First-principles data

According to DFT (PBEsol), perovskite InCrO3 (remark: not the ground state) has a cell parameter a of 5.353 angstrom, a lattice parameter b of 7.543 angstrom, a unit-cell parameter c of 5.159 angstrom, a theoretical density of 6.850 g/cm3 and a mean distance to the closest neighbouring atom of 2.010 angstrom. Experiment gives it a = 5.354, b = 7.548, c = 5.16 Å (1.5 K, neutron powder diffraction, on the paper's own axes).